Calculated properties

Crystal & Space group & System & Functional & Remark & Result & experiment \\
\hline
ordered Ga0.2Al0.8N & Imm2 & at the lattice parameters of InAl4N5 & hybrid DFT (HSE06) & - & calculated smallest direct gap 4.280 eV & - \\
high-temperature hexagonal BaAl2O4 & - & - & DFT (r2SCAN) & - & volume 14.9 Å³ per atom & volume 14.88 Å³/atom (diffraction) \\
HgSiCl6 & R-3 & - & DFT (r2SCAN) & - & volume 22.7 Å³ per atom & - \\
LiMg2La & Fm-3m & - & DFT-PBEsol & - & density 3.150 g/cm³; mean distance to the nearest neighbour 3.217 Å; lattice constant a 7.429 Å; mean distance from the Li site to its 8 nearest neighbours 3.217 Å & - \\
LaMnSiN & P4/nmm & ISPIN = 1 & hybrid DFT (HSE06) & - & calculated band gap 0.00 eV & - \\
Y3CuO6 & P-1 & - & N12 & - & bulk modulus 151 GPa & - \\
Pb2Cd3SnSe6 & P3m1 & - & DFT-PBEsol & - & bulk modulus 62 GPa & - \\
Ga2AlP3 & Cm & under an applied pressure of 1 GPa & DFT-PBEsol & doubtful & electron effective mass 0.28 electron masses & - \\
hcp Ga & - & - & r2SCAN+D3(BJ) & - & volume 17.5 Å³ per atom & Ga (Cmcm): volume 18.68 Å³/atom (257 K, diffraction) \\
Hf2VSi2 & P4/mbm & - & DFT (r2SCAN) & - & lattice constant a 6.592 Å; lattice constant c 3.760 Å; density 9.432 g/cm³; mean distance to the nearest neighbour 2.525 Å & - \\
In3GaBAs5 & R3m & - & PET-OMat-S (machine-learned potential) & - & elastic constant C44 27.00 GPa; Poisson's ratio (Hill average) 0.304; Vickers hardness (empirical estimate) 3.876 GPa; longitudinal speed of sound in a polycrystal 4.164 km/s; transverse speed of sound in a polycrystal 2.211 km/s; elastic Debye temperature 250.6 K & - \\
LiNaTa2O6 & Amm2 & - & HSE06@PBE & - & calculated band gap 4.39 eV & - \\
ZrSnMoO6 & Cm & - & DFT (LDA) & - & magnetic moment 0.20 μB per atom & - \\
Ag3Al5 & Pmmm & - & DFT-PBEsol & - & lowest optical phonon at the zone centre (negative if imaginary) 47.86 cm⁻¹ & - \\
Te2O2SeS & Pm & -2% equibiaxial strain in (001) & DFT (LDA) & - & calculated band gap 1.58 eV & - \\
Ge3STe2 & Cm & - & PET-OMat-S (machine-learned potential) & - & bulk modulus 29 GPa & - \\
Sr8SnPbO12 & R-3 & - & DD-r2SCANH & - & calculated band gap 4.68 eV & - \\
ordered Sc0.5Ga0.5N & P3m1 & - & DFT-PBEsol & - & electron effective mass 0.21 electron masses & - \\
Ir2Ni & P-3m1 & -1.5% biaxial strain in the (11-20) plane & PBEsol+DMFT & - & largest lasting moment of a d shell in the paramagnet 0.143 μB; largest instantaneous moment of a d shell 1.050 μB; mass enhancement of the quasiparticles 1.255 & - \\
IrSbTe & P213 & +2% biaxial strain in the (111) plane, other dimensions held & hybrid DFT (HSE06) & - & electron effective mass 0.82 electron masses & - \\
Pt10NiPd & P2/m & - & optB86b-vdW & - & magnetic moment 0.06 μB per atom & - \\
Au5Zn4Sn & P4/mmm & - & PET-OMat-S (machine-learned potential) & - & volume 17.5 Å³ per atom & - \\
ScPdNS & P4/mmm & - & DFT (LDA) & - & volume 13.4 Å³ per atom & - \\
CsRb2MnO4 & I-42m & under an applied pressure of 0.5 GPa & ωB97X & - & calculated band gap 8.91 eV & - \\
Co5Al6 & Immm & - & PET-OMat-S (machine-learned potential) & without LO-TO splitting & highest zone-center phonon 393 cm⁻¹ & - \\
Sc2S2Se & Immm & shear strain of +3% between the [001] and [100] directions & GLLB-SC & - & hole mass (harmonic mean over directions) 0.405 m_e & - \\
LuSnO & P4/nmm & - & DFT (r2SCAN) & - & density of states within about 0.2 eV of the Fermi level 0.184 states/eV per atom & - \\
PdIn & Pm-3m & +3.6% biaxial strain in the (110) plane & DFT (LDA) & - & volume 17.4 Å³ per atom & - \\
PbGeAs2 & I-42d & - & HSE12 & - & volume 26.2 Å³ per atom & - \\
Cs2PbClI3 & Immm & - & DFT (r2SCAN) & - & formation energy -1.60 eV per atom & - \\
NbPd2 & Immm & - & DFT-PBEsol & - & bulk modulus 222 GPa & - \\
Al2Cu & I41/amd & - & r2SCAN-L & - & formation energy -0.10 eV per atom & Al2Cu (I4/mcm): formation enthalpy -9.75 kcal/mol, or -0.141 eV/atom (298 K) \\